First-principles data

Crystal	Space group	Case	measured	Functional	Remark	Result
W2Ru3Ir3	P-6m2	-	-	PBEsol	-	formation enthalpy -0.28 eV atom⁻¹
trigonal Nb$_{3}$TiC$_{2}$Sn$_{2}$	P3m1	-	-	r²SCAN	doubtful: the average over energy may be far from the value at the Fermi level itself, and can even change the other way	D(E) averaged from about 0.2 eV below to about 0.2 eV above E$_{F}$ 0.459 states/eV per atom
ScTaB4	Immm	-	-	SevenNet-l3i5 (machine-learned potential)	-	lowest zone-center optical phonon frequency (negative if imaginary) 171.4 1/cm
tetragonal W$_{2}$RhCo	I4/mmm	-	-	r²SCAN	-	electrical resistivity at 300 K 7.7 μΩ cm
ScZrNi2	Cmmm	-	-	PBEsol	-	D(E) averaged from about 0.4 eV below to about 0.4 eV above E$_{F}$ 0.919 states/eV per atom
BaMn2Sb2	I4/mmm	+2% uniaxial strain along [100]	-	HSE06	not the ground state	total magnetic moment per atom 1.97 Bohr magnetons per atom
monoclinic KAgO$_{2}$	C2/c	-	-	HSEsol+SOC	-	lowest zone-center optical phonon frequency (negative if imaginary) 100.6 1/cm
tetragonal La$_{2}$MgZnN	P4/mmm	P = 4.5 GPa	-	PBEsol	without LO-TO splitting	highest Γ-point phonon frequency 604 1/cm
hexagonal BaMg$_{3}$Te$_{4}$	P6$_{3}$/mmc	-	-	SevenNet-0 (machine-learned potential)	-	lowest zone-center optical phonon frequency (negative if imaginary) 21.38 1/cm
trigonal SrAu$_{2}$AgAl$_{2}$	P$\bar{3}$m1	-	-	PBEsol	-	ab-plane ρ × λ 12.11 10⁻¹⁶ Ω m²; ρλ product along [001] 82.20 10⁻¹⁶ Ω m²; polycrystalline Poisson's ratio ν (Hill average) 0.296; longitudinal sound speed in the polycrystalline material 3.771 km s⁻¹; S-wave velocity of the polycrystalline material 2.031 km s⁻¹; Debye temperature (elastic) 246.0 K
Ca4Cd4SiGe3	I4mm	-	-	SevenNet-0 (machine-learned potential)	-	volume per atom 24.3 Å³/atom
hexagonal LaPdGe	P6$_{3}$/mmc	-	-	PBEsol	-	formation enthalpy -0.93 eV atom⁻¹
monoclinic PbNbP$_{2}$O$_{8}$	C2/m	in the BaNbP$_{2}$O$_{8}$ lattice	-	optB86b-vdW	doubtful: a missing or small moment may come from starting with too little spin, or none	D(E) averaged from about 0.4 eV below to about 0.4 eV above E$_{F}$ 0.434 states/eV per atom
PtCu3	I4/mmm	-	-	PET-OMAD-S (machine-learned potential)	-	arithmetic mean of the Voigt and Reuss shear moduli 52.31 GPa; Hill-averaged Young's modulus 143.8 GPa; energy per atom referenced to the Pm$\bar{3}$m structure 4.87 meV per atom; polycrystalline Poisson's ratio ν (Hill average) 0.375; longitudinal sound speed in the polycrystalline material 4.484 km s⁻¹; S-wave velocity of the polycrystalline material 2.007 km s⁻¹
Al3GaS2Te4	P1	-	-	r²SCAN	-	volume per atom 29.6 Å³/atom
tetragonal ordered Sc$_{0.5}$Ga$_{0.25}$Al$_{0.25}$N	P4/mmm	-	-	PET-MAD-S 1.6 (machine-learned potential)	without LO-TO splitting	highest Γ-point phonon frequency 747 1/cm
wurtzite-derived Zn$_{2}$PN$_{3}$	-	ε_[100] = -2%, uniaxial	unstrained Zn2PN3 (Cmc21): band gap = 4.2 eV (powder, N K-edge X-ray emission and absorption spectroscopy)	HSE06	-	calculated energy band gap 4.17 eV
Sn5Se6	C2/m	-	-	PBEsol	-	bulk modulus B$_{0}$ 44 GPa
tetragonal LaTiBN	P4/nmm	in the LaRuBN lattice	-	LDA	-	D(E) averaged from about 0.2 eV below to about 0.2 eV above E$_{F}$ 0.956 states/eV per atom
rhombohedral ordered In$_{0.6}$Al$_{0.4}$P$_{0.4}$As$_{0.6}$	R3m	ε$_{biax}$ = +0.5% in the (0001) plane	-	HSE06	-	lowest zone-center optical phonon frequency (negative if imaginary) 38.82 1/cm
PdNiSn2	P4/mmm	-	-	PET-OMat-S (machine-learned potential)	-	lowest zone-center optical phonon frequency (negative if imaginary) 54.94 1/cm
InN	F-43m	-0.8% biaxial strain in the (001) plane	unstrained InN (P63mc): volume = 15.39 Å³/atom (diffraction)	r²SCAN	-	volume per atom 15.6 Å³/atom
rhombohedral Cs$_{2}$AuI	R$\bar{3}$m	-	-	PBEsol	-	static ε$_{r}$ 6.0
monoclinic CuGa$_{2}$S$_{3}$Br	Cm	-	-	r²SCAN	doubtful	m$_{h}$* (harmonic average over directions) 1.105 m0
tetragonal scheelite BiVO4	I41/a	-1% biaxial strain in the (001) plane	unstrained BiVO4 (phase not stated): refractive index = 2.45 (single crystal, at 670 nm, mean refractive index)	PBEsol	-	lowest zone-center optical phonon frequency (negative if imaginary) 74.60 1/cm; mean electronic dielectric constant ε$_{∞}$ 7.192; orientationally averaged refractive index in the long-wavelength limit 2.682; n$_{e}$ − n$_{o}$ -0.229
W3Cu	Immm	-	-	PBEsol	-	volume per atom 14.8 Å³/atom
trigonal HgBe$_{7}$S$_{5}$Se$_{3}$	P3m1	-	-	PET-OMat-S+D3(BJ) (machine-learned potential)	-	formation enthalpy -0.83 eV atom⁻¹
trigonal ordered Mg$_{0.5}$Cd$_{0.5}$S	P3m1	uniaxial [1$\bar{1}$00] strain of -3%, laterally clamped	-	PBEsol	-	lowest zone-center optical phonon frequency (negative if imaginary) 53.93 1/cm
orthorhombic ordered In$_{0.25}$Al$_{0.75}$Sb$_{0.5}$As$_{0.5}$	Amm2	-	-	HISS	without LO-TO splitting	highest Γ-point phonon frequency 358 1/cm
trigonal InGa$_{5}$P$_{5}$As	P3m1	-	-	r²SCAN	without LO-TO splitting	highest Γ-point phonon frequency 387 1/cm
Ti2CGe MAX phase	P63/mmc	+1% biaxial strain in the (10-10) plane	-	MACE-MPA-0 (machine-learned potential)	-	volume per atom 13.6 Å³/atom
triclinic AlPOSe$_{3}$	P1	-	-	PBEsol	-	calculated energy band gap 1.85 eV